PrFeSi2 in Cmcm; r2SCAN; shear modulus of elasticity 70 GPa; elastic modulus (E) 170 GPa
PtBa in R$\bar{3}$m; r2SCAN+rVV10; interlayer sliding barrier 0.36 meV/Å²; energy barrier for interlayer sliding at the more resistant gap if two exist 0.36 meV/Å²
Pt$_3$Ac in P6$_3$/mmc; r2SCAN; volume 20.1 Å³/atom
TiMnSr$_3$O$_7$ in Cmcm, point defect V$_\text{O}$[0]; r2SCAN+U; net magnetic moment of the vacancy supercell relative to the pristine supercell 2 μB
AlSiTe in R-3m; r2SCAN+rVV10; compression modulus 34 GPa
YCI in C2/m; r2SCAN+D4; E$_{form}$ -1.06 eV/atom
bismuth oxyselenide in I4/mmm; r2SCAN; r2SCAN electronic dielectric constant 10.96; vs experiment: electronic permittivity = 13.3 (single crystal, in the basal plane, infrared reflectivity fit)
Hf3Ni2Rh3B in P-62m; r2SCAN; compression modulus 214 GPa
Ti4C3N in Pm-3m; OFR2; calculated band-gap energy 0.00 eV
Au$_2$LiSi in Pnma, (101) facet; r2SCAN; E$_{surf}$ 0.71 J/m²
Ag2WSe4 in I-42m; r2SCAN+rVV10; shear modulus of elasticity 14 GPa; elastic modulus (E) 36 GPa
SnHg$_2$SiP$_4$ in I$\bar{4}$2m; HSE06; E$_{form}$ -0.03 eV/atom